Simulation summary

1. rock-salt YTe (space group Fm$\bar{3}$m): rev-vdW-DF2 volume per atom 29.2 Å^3/atom; vs measured: volume = 28.57 Å³/atom (diffraction)